| Compound | Symmetry | Case | Method | Remark | Result | lab value |
|---|---|---|---|---|---|---|
| BaZrN2 | P4/nmm | - | an optimally tuned hybrid (PBE-based, with a spin-orbit correction) | - | theoretical energy difference ΔEg between the smallest direct and fundamental band gaps using the optimally tuned (OT) hybrid 0.00 eV | - |
| kyawthuite (BiSbO4) | C2/c, #15 | - | strained cells' stresses (r2SCAN) | - | AMSET input longitudinal modulus 185 GPa | - |
| michenerite (PdBiTe) | - | (2 1 0) face | r²SCAN | - | surface energy per unit area 0.55 J m-2 | - |
| BiTc2Ti | Fm-3m, #225 | - | r²SCAN | - | V/N 16.5 Å³ per atom | - |
| AlInMgS4 | P4_122, #91 | temperature: 300 | HSE06 | - | largest principal value of the lattice thermal conductivity tensor at 300 K (HSE06, phonon BTE) 5.50 W/(m·K); HSE06-BTE average κ_lat at 300 K with no isotope scattering 5.41 W/(m·K); relative weight of the four-phonon channel in the scattering of phonons that carry heat, from HSE06-based Boltzmann transport at 300 K 6.2 %; phonon mean free path at 50% cumulative lattice thermal conductivity at 300 K (BTE, HSE06) 224.2 nm; HSE06 lattice thermal conductivity in the a direction at 300 K from the phonon BTE 5.34 W/(m·K); lattice thermal conductivity κb at 300 K from HSE06 BTE calculations 5.34 W/(m·K) | - |
| pyrochlore Lu2V2O7 | Fd-3m | - | HSE06 | - | HSE06 bulk modulus 221 GPa; shear modulus (HSE06) 104 GPa; E (HSE06) 270 GPa | - |
| Zr7CeO16 | P-4m2, #115 | - | HSE06 | - | theoretical energy gap including spin-orbit interaction 3.88 eV | - |
| byströmite (MgSb2O6) | - | - | r2SCAN with the gap of HSE06, with independent particles | - | largest principal refractive index in the long-wavelength limit 1.94; WDD single-effective-oscillator energy Eo 10.2 eV | - |
| GaAg2BS4 | I-4, #82 | - | r2SCAN+rVV10 | - | net magnetic moment μ 0.00 μB/atom | - |
| Rb2SbB3O8 | P2_1/c, #14 | - | r2SCANh | - | theoretical smallest direct gap 5.63 eV; ρ 4.04 g/cm3; decomposition energy ΔEd (compound minus competing phases) -11 meV atom⁻¹ | - |
| CdHgMg2S4 | I-42m, #121 | - | r2SCAN+rVV10 | - | V/N 23.8 Å³ per atom | - |
| MnNiP2O7 | C2, #5 | temperature: 300 | Boltzmann equation in the hybrid HSE06 | - | avg. phonon linewidth/frequency (300 K, BTE, HSE06) 8.85 % | - |
| TaZr2C3 | I4/mmm, #139 | - | r2SCAN with the coupling to phonons | - | electronic specific heat coefficient γ calculated with r2SCAN 4.59 mJ/(mol K²) | - |
| HgTeI | C2/m | - | r2SCAN+rVV10 | - | ρ 6.85 g/cm3; decomposition energy ΔEd (compound minus competing phases) 21 meV atom⁻¹; E_coh per atom 1.80 eV atom⁻¹ | - |
| layered perovskite Nb2Sr2O7 | Cmc2_1, #36 | - | HSE06 | - | V/N 13.9 Å³ per atom | volume 13.58 Å³/atom (diffraction) |
| hexagonal perovskite Nb4Ba5O15 | - | - | Boltzmann equation in r2SCAN | - | fraction of the phonon thermal conductivity carried by interband tunneling at 300 K (r2SCAN BTE) 19.65 %; ratio of largest to smallest principal lattice thermal conductivity at 300 K from the phonon Boltzmann equation at the r²SCAN level 1.44; smallest principal value of the lattice thermal conductivity tensor at 300 K calculated with the r²SCAN functional 2.04 W/(m·K); mean relative spectral width of the phonon modes at 300 K from Boltzmann transport theory at the r²SCAN level 2.77 %; κl,avg (300 K, phonon BTE, r2SCAN) 2.63 W/(m·K) | - |
| Pt3MgO6 | Cmmm, #65 | - | Boltzmann equation in the hybrid HSE06 | - | off-diagonal fraction κOD/κL at 300 K from phonon Boltzmann transport at the HSE06 level 0.57 %; κL anisotropy (max/min) at 300 K from the HSE06 phonon BTE 1.88; phonon thermal conductivity κph in the direction where it is lowest, from the Boltzmann equation with HSE06 at 300 K 23.59 W/(m·K); avg. phonon linewidth/frequency (300 K, BTE, HSE06) 0.93 %; average lattice thermal conductivity at 300 K (HSE06) 33.83 W/(m·K) | - |
| WTi3N4 | Pm-3m, #221 | - | r2SCAN+DMFT at 600 K with no U on the anions, paramagnetic, from the conductivity under 0.5 eV | - | effective plasma frequency ωp from the DMFT optical spectral weight below 0.5 eV 8.11 eV | - |
| Y6Te2S | P2_1/c, #14 | - | r²SCAN | - | largest local moment 0.14 μ_B; volume magnetization μ0M 0.00 T; abs(P(EF)) 0.00 %; min(E_non-FM) − EFM -7 meV per magnetic atom | - |
| YLa2O3 | P-3m1, #164 | - | r2SCAN, from the optical spectrum | - | conduction-electron plasma energy 4.69 eV | - |
| BeLiSb | P6_3mc, #186 | - | r²SCAN | - | enthalpy of formation -0.33 eV atom⁻¹ | - |
| DySb3S6 | P2_1/m, #11 | - | r2SCAN+rVV10 | - | shear modulus of elasticity 20 GPa; Young's modulus of elasticity 51 GPa | - |
| Mg2BaO3 | Immm, #71 | - | r²SCAN | - | B0 117 GPa | - |
| AgAsO3 | R-3, #148 | - | r²SCAN | - | BTE-calculated LTC along the a axis at 300 K using r2SCAN 4.59 W/(m·K); lattice thermal conductivity along the b axis at 300 K (BTE, r2SCAN) 4.59 W/(m·K); lattice thermal conductivity along [001] at 300 K obtained by solving the BTE with r2SCAN force constants 1.13 W/(m·K); cutoff MFP giving half of the total lattice thermal conductivity at 300 K by the BTE with the r2SCAN meta-GGA 4.7 nm; Tr(κL)/3 of the isotopically pure material at 300 K (BTE, r2SCAN functional) 3.45 W/(m·K); four-phonon contribution to the total scattering rate of heat-carrying phonons at 300 K (BTE, r2SCAN) 10.4 % | - |
| Ag2WSe4 | I-42m | - | vdW-DF-cx | - | V/N 25.9 Å³ per atom | - |
| Y7Ru2Te2 | Imm2 | (011) surface | r²SCAN | - | surface energy per unit area 0.72 J m-2 | - |
| CdCu2GeTe2S2 | C2, #5 | - | r²SCAN | - | increase in Raman shift of the highest-energy Raman-allowed mode under a linear compression of 1% 17.5 1/cm | - |
| CdAg2GeTe4 | I-4, #82 | - | Boltzmann equation in r2SCAN | - | fraction of the phonon thermal conductivity carried by interband tunneling at 300 K (r2SCAN BTE) 8.00 %; lattice thermal conductivity anisotropy κ_max/κ_min at 300 K (r2SCAN) 1.02; smallest principal value of the lattice thermal conductivity tensor at 300 K calculated with the r²SCAN functional 1.08 W/(m·K); mean phonon Γ/ω (r2SCAN, 300 K) 5.0 %; κl,avg (300 K, phonon BTE, r2SCAN) 1.09 W/(m·K) | - |
| C16 Zr2Ni | I4/mcm | (111) surface, no spin | r²SCAN | - | WF 3.66 eV | - |
| Zn2Y4O | C2/m, #12 | - | r²SCAN | the magnetic order is undecided | largest local moment 0.13 μ_B; volume magnetization μ0M 0.14 T; abs(P(EF)) 3 % | - |
| N2O | Pnma, #62 | - | HSE06 | - | theoretical smallest direct gap 7.64 eV | - |
| alpha-Ta2SrO6 | - | - | HSE06 | - | theoretical smallest direct gap 4.86 eV | band gap 4.4 eV (orthorhombic) |